Simulation summary

DFT-PBEsol predicts that wurtzite GaN in P63mc (+0.75% biaxial strain in the (0001) plane) has an εs of 10.6. Measurements on unstrained GaN (P63mc) find a static permittivity of 9 (300 K).
DFT-PBE gives MnFe2Pd2Ni7 in Pmm2 (+1.6% uniaxial strain along [010]) a magnetic moment per atom of 1.22 μ_B/atom.
HSE06@PBE predicts that LiLa2RuO6 in P21/c (-0.75% biaxial strain in the (010) plane) has a magnetic moment per atom of 0.30 μ_B/atom.
DFT-PBE gives ZrWO₄ in Pc, No. 7 a volumetric mass density of 8.306 g/cm3, a mean nearest-neighbour distance of 2.060 Å, an a of 5.091 Å, a cell length b of 5.074 Å, a cell parameter along the c axis of 5.373 Å and an angle between the a and c axes of the conventional cell of 102.4 °.
PW91 gives Cd₂Hg₂STe₃ in Pm, No. 6 an average volume per atom of 33.8 Å^3/atom.
DFT-PBE predicts that a free-standing 2D crystal of WTe₂ has an EA of 3.62 eV.
HSE06@PBE predicts that 4H-SiC in P6₃mc, No. 186 (biaxially strained by +2.4% in the (0001) plane, cell otherwise fixed) has a calculated smallest direct gap of 4.320 eV. When unstrained SiC (3C, F-43m) is measured, the smallest direct gap is 6.0 eV (298 K).
RPBE predicts that a free-standing 2D crystal of GeTe (in-plane εxx = εyy = +1.5%) has an electron effective mass m* of 0.09 m₀.
optB88-vdW predicts that B2 VRu has a ΔEf of -0.21 eV/atom.
DFT-PBE predicts that Ni in Im-3m has a N(E) within ~0.2 eV of EF of 1.662 states/eV per atom, an average electron speed at the Fermi level of 2.666 10⁵ m/s, a spin polarization around the Fermi energy of -64.83 % and a maximum local spin moment of 0.542 μB. In experiments on Ni (Fm-3m), the ordered moment is 0.62 μB (for Ni, neutron scattering).
DFT (LDA) predicts that Ga₅AlAs₆ in Pm, No. 6 has a hole effective mass (harmonic mean over directions) of 0.094 m₀.
DFT (r2SCAN) predicts that V₃MnAu₄O₁₂ in Cm, No. 8 has a maximum local spin moment of 4.040 μB.